How well do first-principles methods describe In2Se3 (R-3m)?

Band gap
- calculated, HSE06+D3: 0.40 eV
- lab: 1.42 eV (β, single crystal, extrapolated to 0 K, assuming intrinsic conduction, electrical conductivity)
- lab: 1.31 eV (β)

Direct gap
- calculated, HSE06+D3: 0.94 eV
- lab: 1.16 eV (smallest direct gap, β, in the basal plane, 300 K, E perpendicular to c, absorption)

Volume
- calculated, HSE06+D3: 24.13 Å³/atom
- lab: 27.85 Å³/atom (diffraction)